DFT results

Crystal & Symmetry & System & Method & Calculated energy band gap [eV] & observed \\
\hline
O$_3$PbSn(11$\bar{2}$0) surface & R$\bar{3}$c, No. 167 & d$_{slab}$ = 11.6 Å & HISS & 3.08 & bulk O3PbSn (Fd-3m): band gap 2.8 eV (powder, UV-vis diffuse reflectance) \\